First-principles data

YAuO3 in R-3c was studied in r²SCAN, where its reflectance R at λ = 589 nm equals 9.830 %, its n at 589 nm equals 0.905, its extinction coefficient at 589 nm equals 0.621, its n at 193 nm equals 2.058 and its extinction coefficient at 193 nm equals 1.060. Within PBEsol, MnCo2 in Fd-3m (on the lattice of TiCo2) is found to have a magnetization M of 2.22 Bohr magnetons per atom. Ba2MgAs2 in Cmc2_1, No. 36 was studied in r²SCAN, where its cell length a equals 4.595 Å, its lattice parameter b equals 17.38 Å, its unit-cell parameter c equals 8.188 Å, its crystal density equals 4.558 g/cm3 and its average nearest-neighbor distance equals 2.932 Å. Within MACE-MPA-0 (machine-learned potential), Ta4Ir3 in P6/mmm, No. 191 is found to have a V/N of 16.7 Å³ per atom. YCo3 in R-3m, No. 166 (+2.4% uniaxial strain along [0001], other dimensions held) was studied in vdW-DF-cx, where its density of electronic states g(E) within roughly 0.4 eV on either side of the Fermi level equals 1.363 states/eV per atom, its spin polarisation of the electronic states near the Fermi level equals -56.25 % and its maximum site-projected spin moment equals 1.382 μB. Experimentally, unstrained YCo3 (R-3m) has an ordered moment of 0.55 μB (single crystal, for Co, polarised neutron diffraction). Within PBEsol, CaLaCo4As4 in P4/mmm, No. 123 is found to have a V/N of 16.2 Å³ per atom. Within PBEsol, Hf2C in P-3m1, No. 164 is found to have an E_f of -0.68 eV/atom. Y2Sc2BiS3 in Cmmm was studied in HSE06, where its lowest Γ-point phonon frequency excluding acoustic modes (imaginary reported as negative) equals 69.13 cm-1. Within TM, LaZnGa2Al4 in P4/mmm is found to have an E_f of -0.28 eV/atom. Within PBEsol, MgHg4S5 in P3m1 is found to have an E_f of -0.42 eV/atom. Within PBEsol, USn in R-3m, No. 166 is found to have a lowest Γ-point phonon frequency excluding acoustic modes (imaginary reported as negative) of 60.57 cm-1. Within PBEsol+DMFT, W2MnTe4Se2 in P3m1, No. 156 (remark: not the ground state) is found to have a maximum PM-phase persistent d-shell moment of 3.495 μB and a largest instantaneous d-shell moment m_inst of 3.704 μB.